Simulation summary

With DFT (PBEsol), we obtain for Eu₃In₂O₅F₂ [I4/mmm] a volume per atom of 15 Å³/atom.
Calculations on the titanium vanadium ruthenium oxide TiV₂RuO₆ [R3] with MACE-MPA-0 (machine-learned potential) yield a volume per atom of 11 Å³/atom.
Calculations on the cesium lithium bismuth iodide Cs₂LiBiI₆ [P4/mmm] with DFT (PBEsol) yield a volume per atom of 44 Å³/atom.
Calculations on FePtNi₆ intermetallic [P4/mmm] (+2% strain applied along the [110] axis) with MACE-MPA-0 (machine-learned potential) yield a volume per atom of 12 Å³/atom.
Calculations on wurtzite BP [P63mc] with GFN1-xTB (tight binding) yield a volume per atom of 12 Å³/atom. When BP (F-43m) is measured, the volume is 11.68 Å³/atom (diffraction).
With DFT (PBEsol), we obtain for CsBrF [I4/mmm] a volume per atom of 30 Å³/atom.
With DFT (PBEsol), we obtain for Ge3Si5 [Amm2] (-1.6% uniaxial strain along [010]) a volume per atom of 21 Å³/atom.
With DFT (LDA), we obtain for fcc copper a volume per atom of 11 Å³/atom. Measurements on Cu (Fm-3m) find a volume of 11.81 Å³/atom (diffraction).
With DFT (r2SCAN), we obtain for alpha-iron a volume per atom of 12 Å³/atom. In the lab, it shows a volume of 11.77 Å³/atom (300 K, diffraction).
Calculations on wurtzite indium antimonide with DFT (LDA) yield a volume per atom of 34 Å³/atom. In the lab, InSb (F-43m) shows a volume of 34.12 Å³/atom (diffraction).
With PET-OMAD-S (machine-learned potential), we obtain for thallium monoselenide [P6₃/mmc] (initial structure: NiAs type) a volume per atom of 27 Å³/atom. When TlSe (I4/mcm) is measured, the volume is 28.02 Å³/atom (diffraction).
With DFT (PBEsol), we obtain for Sn2GeSi [Pmm2] (-1.5% biaxial strain in the (001) plane) a volume per atom of 27 Å³/atom.